Computed values

According to r²SCAN+U, monoclinic KMo(PO4)2 in C2/m, monoclinic has a ΔE_f of -2.35 eV per atom. At the the study of adsorption in the RPA (on RPBE's orbitals and structures) level, the (111) surface of cubic Sc2Ir6B in Fm-3m, cubic (sites: 2) shows an energy of on-top CO relative to the most favourable alternative site in the random-phase approximation of -0.24 eV. According to RPA, on RPBE's structures, the (010) surface of orthorhombic HoNiGe3 in Cmmm, orthorhombic has a RPA adsorption energy of CO of -0.26 eV. At the LDA against the same mixture relaxed again level, orthorhombic NbNiB3 in Cmcm, orthorhombic (compare: mixture) shows a LDA energy relative to the mixture of competing phases of 30 meV atom⁻¹. According to r²SCAN, orthorhombic V12CuGe3 in Pmmm, orthorhombic has a ΔE_f of -0.27 eV per atom. According to r²SCAN+U+rVV10, ilmenite-type MnGeO3 in R-3 has a bulk modulus B of 189 GPa. According to r²SCAN+rVV10, the F_i defect in tetragonal BiIn4Te3 in I4/mmm, tetragonal has an interstitial fluorine binding energy of 2.29 eV, a ΔV on adding one F atom of 17.5 Å³ and a Δμ_tot of the cell upon incorporation of a single F atom of 0.00 μB. At the r²SCAN level, monoclinic LaPt2Ge2 in P21/c, monoclinic shows a theoretical density of 11.48 g/cm^3, an energy above the convex hull of competing phases of -69 meV atom⁻¹, a cohesion energy of 5.66 eV per atom and a N(E_F) of 0.38 per eV per atom. At the r²SCANh level, CuNiPdO4 in Imma shows a ΔE_f of -0.83 eV per atom. At the r²SCAN level, the (11-21) surface of hexagonal NbSn2 in P6222, hexagonal shows a surface energy per unit area of 1.06 J m⁻². At the r²SCAN level, the (0001) surface of Pt2Cu in P-3m1 shows a surface energy per unit area of 1.13 J m⁻². At the r²SCAN+rVV10 level, the (110) surface of orthorhombic Au3Pb2 in Fdd2, orthorhombic shows a work function φ of 4.01 eV. According to r²SCAN+U, the (30-31) surface of 2H-barium nickelate (spin polarization neglected) (remark: may be polar) has a surface energy per unit area of 1.09 J m⁻². According to r²SCAN+rVV10, tetragonal PdTeI in P42/mmc, tetragonal has a theoretical density of 6.81 g/cm^3, an energy above the convex hull of competing phases of -36 meV atom⁻¹, a cohesion energy of 3.15 eV per atom and a N(E_F) of 0.31 per eV per atom. At the HSE06 level, rhombohedral In4SnS8 (stannum indium sulfide) in R3m, rhombohedral shows a calculated minimum direct band gap of 1.36 eV and a calculated energy gap including spin-orbit interaction of 1.32 eV. In the lab, In4SnS8 (Fd-3m) shows a band gap of 2.0 eV (approximate). In the lab, In4SnS8 (cubic, Fd-3m) shows an optical gap of 2.08 eV (powder, 298 K, diffuse reflectance Tauc plot). At the r²SCAN+rVV10 level, monoclinic AgBSe2 in Cc, monoclinic shows a theoretical density of 6.13 g/cm^3 and a cohesion energy of 3.85 eV per atom. According to r²SCAN+rVV10, rhombohedral BTO has a volume of 12.8 Å3/atom. Measurements on BaTiO3 (R3m) find a volume of 12.84 Å³/atom (diffraction). At the r²SCAN level, FeSi2 in Fm-3m shows a G-modulus of 37 GPa and a Young's modulus E of 104 GPa. When FeSi2 (Cmce) is measured, the Young's modulus is 205 GPa. At the r²SCAN level, the (100) surface of Mg4PdGa3 in Pmm2 shows a surface energy per unit area of 0.85 J m⁻². At the r²SCAN level, the (10-12) surface of Ta5Si3N in P63/mcm shows a surface energy per unit area of 2.34 J m⁻². According to HSEsol, Be16Si16BiAs31 in C2 has a calculated E_gap of 1.41 eV. According to r²SCAN+rVV10, the (111) surface of C49 titanium disilicide has a surface energy per unit area of 1.92 J m⁻². According to r²SCAN, tetragonal PuSn2 in I41/amd, tetragonal has a bulk modulus B of 60 GPa. According to r²SCAN, cubic Rh3Sn in Pm-3m, cubic (spin polarization neglected) has a ΔE_f of -0.24 eV per atom. According to derived from HSE06, and from the study of self-trapping (r²SCAN+rVV10, with the carrier's self-interaction removed), with any spin-orbit correction, orthorhombic MgSeO4 (magnesium selenate) in Cmcm, orthorhombic has a calculated bandgap with any SOC correction, minus the depth of the hole polaron level of 3.28 eV. At the r²SCAN level, TiSi29N40 in Pm shows a net spin moment of 0.00 μB per atom. At the r²SCAN level, Pb16Ti15TcO48 in I4mm shows a largest local moment of 1.50 μB, a μ_0M of 0.00 T and a min(E_non-FM) − E_FM of -1 meV per magnetic atom. According to r²SCAN, the (001) surface of tetragonal Sm2PbO in P4/nmm, tetragonal has a work function φ of 3.59 eV. At the r²SCAN+rVV10 level, the (01-12) surface of rhombohedral KSbTe2 in R-3m, rhombohedral shows a surface energy per unit area of 0.35 J m⁻². According to r²SCAN, the neutral V_Ag defect in monoclinic Ba3Ag2S4 in C2/m, monoclinic has a total magnetic moment change ΔM upon vacancy formation of 0.00 μB. At the r²SCAN level, tetragonal ordered BeTe0.5Se0.5 in I-42d, tetragonal shows a volume of 19.8 Å3/atom. According to r²SCAN, hexagonal Er3Pd2CuIn3 in P-62m, hexagonal has a bulk modulus B of 96 GPa.